First-principles data

- HfZr2MoN4 (C2): DFT (r2SCAN) average volume per atom 11.5 Å^3/atom
- Sc8Au6InSn (C2/m): DFT-PBEsol average volume per atom 19.6 Å^3/atom
- Ga2AlAs3 (Cmc21), ε_[100] = -1%, uniaxial: GFN1-xTB (tight binding) average volume per atom 23.1 Å^3/atom
- tetragonal BiOI (P4/nmm): rVV10 average volume per atom 25.4 Å^3/atom [lab value: volume = 24.16 Å³/atom (diffraction)]
- LuKO2 (R-3m): SevenNet-l3i5 (machine-learned potential) average volume per atom 17.8 Å^3/atom
- Co2Al3 (I4/mmm), at 4.5 GPa: DFT (LDA) average volume per atom 11.4 Å^3/atom
- LaPd3B (Pm-3m): DFT-PBEsol average volume per atom 16.4 Å^3/atom [lab value: volume = 15.13 Å³/atom (diffraction)]
- Hf3ZrO8 (I-42m), +2% equibiaxial strain in (001): DFT-PBEsol average volume per atom 11.3 Å^3/atom
- W3Se4STe (Cm), at 2 GPa: r²SCAN+D3(BJ) average volume per atom 20.2 Å^3/atom
- GaInPAs (Pmm2), at 2 GPa: PET-OMat-S (machine-learned potential) average volume per atom 24.3 Å^3/atom
- Ni2In-type MnFeGe (P63/mmc), ε_[1-100] = +1%, uniaxial: MACE-MPA-0 (machine-learned potential) average volume per atom 12.5 Å^3/atom
- ScMnS3 (Pnma): DFT-PBEsol average volume per atom 16.7 Å^3/atom
- PbTaNbO6 (P-1), P-1 order with 33% unlike pairs: DFT (r2SCAN) average volume per atom 14.9 Å^3/atom
- Zr3Co2NiSi3 (P3m1): BEEF-vdW average volume per atom 16.8 Å^3/atom
- Zr4Ni4LiAg (P4/mnc): DFT-PBEsol average volume per atom 16.1 Å^3/atom
- vacancy-ordered double perovskite Cs2SnCl6 (Fm-3m): DFT (r2SCAN) average volume per atom 31.7 Å^3/atom [lab value: volume = 30.97 Å³/atom (diffraction)]